[DFT-PBEsol] TaWC2 (space group P4/mmm), +1.2% biaxial strain in the (001) plane (remark: doubtful): energy relative to the unstrained structure = 8.080 meV/atom
[DFT-PBEsol] IrMoO5 (space group Amm2), +1.6% biaxial strain in the (001) plane (remark: doubtful): distance from oxygen to the furthest atom in its first coordination sphere = 2.043 Å
[PBE+D3] GaAlN2 (space group P3m1), +2% biaxial strain in the (0001) plane: volume = 11.4 A^3/atom
[DFT-PBEsol] RuCo6Ni (space group Pm), -2.25% uniaxial strain along [001] (remark: doubtful): energy relative to the unstrained structure = 6.932 meV/atom
[DFT-r2SCAN] LaYLu2O6 (space group P4/mmm): formation energy per atom = -3.26 eV per atom
[DFT-PBEsol] ordered Mg0.5Zn0.5O (space group Pmn2_1), -1% biaxial strain in the (001) plane: lowest zone-center optical phonon frequency (negative if imaginary) = 72.26 1/cm, one-third of the trace of the high-frequency dielectric tensor = 3.685, static refractive index n(0) averaged over directions = 1.920
[SCAN] MgZrTiO5 (space group Amm2), +3% shear strain between [100] and [010]: energy relative to the unstrained structure = 2.896 meV/atom, shear stress τ = 2.521 GPa
[DFT-r2SCAN] PbHgF3 (space group R3c): density of electronic states g(E) within roughly 0.2 eV on either side of the Fermi level = 0.554 states/eV per atom
[DFT-r2SCAN] W2SeO9 (space group P4/mmm), at 1.5 GPa (remark: doubtful): density of electronic states g(E) within roughly 0.4 eV on either side of the Fermi level = 0.278 states/eV per atom
[DFT (LDA)] Sr2BiTaO6 (space group Amm2): electron effective mass m* = 0.87 m₀
[DFT-PBEsol] Au2ZnSnTe4 (space group I-42m), +2.25% shear strain between [110] and [001]: average nearest-neighbour interatomic distance = 2.684 Å, shortest Te–neighbor distance in the first coordination shell = 2.646 Å, distance from tellurium to the furthest atom in its first coordination sphere = 2.851 Å
[DFT-PBEsol] rock-salt cadmium(II) telluride (space group Fm-3m): density of electronic states g(E) within roughly 0.4 eV on either side of the Fermi level = 0.363 states/eV per atom, shear modulus (VRH average) = 22.07 GPa, Hill-averaged Young's modulus = 58.60 GPa, relative energy vs. the wurtzite polymorph = 118.4 meV/atom, Hill-averaged Poisson ratio = 0.328, longitudinal sound speed in the polycrystalline material = 3.418 km s⁻¹; vs experiment: CdTe (F-43m): shear modulus 14.2 GPa; CdTe (zincblende, F-43m): Young's modulus 37 GPa, Poisson's ratio 0.41, longitudinal speed of sound 3.4 km/s (300 K)
[DFT-r2SCAN] matlockite-type SrFBr (remark: doubtful): mh* (harmonic average over directions) = 1.286 m₀
[MACE-MPA-0 (machine-learned potential)] FeCoPd (space group P3m1): bulk modulus B = 155 GPa
[HSE06@PBE] KNbSe2 (space group P63/mmc): calculated energy gap = 1.02 eV
[DFT (LDA)] SnHfNb2S8 (space group P3m1): density of electronic states g(E) within roughly 0.4 eV on either side of the Fermi level = 0.336 states/eV per atom
[vdW-DF-cx] PtTe2 (space group P-3m1) (remark: doubtful: it includes the strain energy of another functional's geometry): formation energy per atom = -0.25 eV per atom; vs experiment: formation enthalpy -81 kJ/mol (powder, 298.15 K, calorimetry)
[DFT-PBE] CuZn3O4 (space group C2/m), -1.5% biaxial strain in the (001) plane, other dimensions held: maximum site-projected spin moment = 0.620 μB
[DFT-r2SCAN] wurtzite magnesium monoxide (space group P6_3mc), on the lattice of ZnO: calculated direct gap Eg,dir = 4.403 eV; vs experiment: unstrained MgO (Fm-3m): band gap 7.7 eV (direct, optical)
[DFT-PBEsol] rutile-type manganous fluoride, +2.4% biaxial strain in the (001) plane (remark: not the ground state): magnetization M = 1.67 Bohr magnetons per atom
[PBE+D3(BJ)] SnTiS4 (space group P3m1), on the lattice of SnGeS4: electron effective mass m* = 0.81 m₀
[DFT-r2SCAN] Ba2ZrTiO6 (space group Fm-3m), -2% biaxial strain in the (001) plane: volume = 13.4 A^3/atom
[PBE+U] K2B2MnO6 (space group R-3m): magnetization M = 0.00 Bohr magnetons per atom
[revPBE+U] CuGaO2 (space group R3m): density of electronic states g(E) within roughly 0.2 eV on either side of the Fermi level = 0.239 states/eV per atom, average band velocity magnitude at EF = 1.485 10⁵ m/s